Computed values

Calculations on YNb2O5N [P1, no. 1] with HSE06 yield a calculated minimum direct band gap of 3.64 eV.

Calculations on the calcium zinc oxide Ca2ZnO3 [Cmc2_1, no. 36] with HSE06 yield a calculated minimum direct band gap of 4.20 eV.

With HSE06, we obtain for the lithium aluminum selenide LiAlSe2 [Pna2_1, no. 33] a calculated minimum direct band gap of 4.22 eV. Experimentally, it has a band gap of 3.6 eV (powder, optical band gap).

With HSE06, we obtain for the lead oxide PbO [P4/nmm, no. 129] a calculated minimum direct band gap of 2.97 eV and a calculated band gap with SOC of 2.19 eV. In the lab, PbO (P4/nmm) shows a smallest direct gap of 2.84 eV (300 K, optical absorption) and a band gap of 1.9 eV (tetragonal alpha-PbO, optical measurement).